BiRuFe2O6 [R3], at 5 GPa by PBEsol (remark: not the ground state) => DOS within ~0.2 eV of EF 0.618 states/eV per atom, electron spin polarization in an energy window around EF -68.28 %, largest on-site spin moment 3.472 Bohr magnetons
Lu2CdS4 thiospinel by PBE+D3(BJ) (remark: doubtful: it includes the strain energy of another functional's geometry) => E_f -1.76 eV/atom
CaFeOS [Cmc2_1, no. 36], at 8 GPa by PBE0 => calculated E_gap 2.86 eV [experiment: CaFeOS (polar hexagonal layered, CaZnOS type, P63mc) at ambient pressure: band gap = 1.43 eV (powder, diffuse reflectance UV-visible spectroscopy)]
HfVS4, sheet by PBEsol => workfunction 5.76 eV
GaAs [P63/mmc] by revPBE+D3(BJ) => atomic volume 18.6 Å^3/atom [experiment: GaAs (F-43m): volume = 22.59 Å³/atom (diffraction)]
anatase TiO2 [I4_1/amd, no. 141] by GFN1-xTB (tight binding) => atomic volume 10.2 Å^3/atom [experiment: volume = 11.36 Å³/atom (diffraction)]
wurtzite MgTe, +1.5% (0001) biaxial strain by PBE => electron effective mass 0.17 m₀
rock-salt PbTe [Fm-3m], +2% biaxial strain in the (001) plane by PBEsol => calculated minimum direct band gap 0.707 eV [experiment: unstrained PbTe (rocksalt, Fm-3m): smallest direct gap = 0.32 eV (300 K)]
YScSi2O7 [C2, no. 5], (100) plane strained biaxially by +1.6%, remaining dimensions unchanged by PBEsol => calculated minimum direct band gap 4.720 eV
TiSn2S6 [P-3m1] by PBE+D3(BJ) => lattice parameter a 3.578 Å, c lattice constant 17.17 Å, mass density 4.167 g/cm^3, average nearest-neighbor distance 2.526 Å
Zn2ScAl3O8 [R-3m, no. 166] by PBE => calculated E_gap 3.65 eV
ordered Hf0.25Zr0.25Ti0.5Si2 [Cm, no. 8], (001) plane strained biaxially by +1%, remaining dimensions unchanged by PBE => average nearest-neighbor distance 2.559 Å, distance from silicon to the closest atom in its first coordination shell 2.422 Å, maximum first-shell Si–neighbour separation r_max 2.821 Å
t-HfO2 by GW (G0W0@LDA) => calculated minimum direct band gap 6.545 eV [experiment: HfO2 (phase not stated): smallest direct gap = 5.9 eV]
Cu2PbSiO6 [R3, no. 146], at the lattice parameters of Cu2SnSiO6 by PBEsol => net magnetic moment μ 0.20 μB per atom
NaBiS2 [R-3m] by PBE => atomic volume 24.4 Å^3/atom
Tl2MnCoBr6 [P-3m1], +2.25% biaxial strain in the (0001) plane by PBE (remark: doubtful) => electron spin polarization in an energy window around EF -67.79 %
ordered In0.5Ga0.5As0.5Sb0.5 [Pmm2, no. 25], +2.4% (100) biaxial strain by PET-MAD-S 1.6 (machine-learned potential) => strain energy 10.31 meV/atom, mean in-plane stress σ∥ (positive = tensile) 2.360 GPa
Al3PAs2 [P3m1], +2.4% biaxial strain in the (0001) plane by revPBE => calculated minimum direct band gap 1.769 eV
ScBi2MnO6 [R3] by PBE => calculated E_gap 0.00 eV
ordered In0.75Al0.25As [R3m, no. 160], -0.75% (0001) biaxial strain by PBEsol (remark: doubtful: so small a gap may close between the k-points) => calculated E_gap 0.07 eV
cubic CdS [F-43m, no. 216] by optB88-vdW => ν_VRH 0.373, longitudinal wave velocity of the polycrystalline aggregate 4.141 km/s, aggregate shear-wave velocity VS 1.864 km/s, θD from elastic constants 211.1 K [experiment: CdS (P63mc): Poisson's ratio = 0.38, longitudinal speed of sound = 4.5 km/s (300 K); CdS (hexagonal, P63mc): Debye temperature = 215 K; CdS (hexagonal, point group 6mm, P63mc): transverse speed of sound = 1800 m/s, or 1.8 km/s (single crystal, shear mode)]
Ge2V2Te5 [P-3m1, no. 164] by rVV10 => atomic volume 27.2 Å^3/atom
RuSbBr6 [P-31m, no. 162], at the lattice parameters of RuIrBr6 by PBE+D3(BJ) => DOS within ~0.2 eV of EF 0.710 states/eV per atom, electron spin polarization in an energy window around EF -56.79 %, largest on-site spin moment 0.515 Bohr magnetons
CoPd [R-3m] by MACE-MPA-0 (machine-learned potential) => E_f 0.10 eV/atom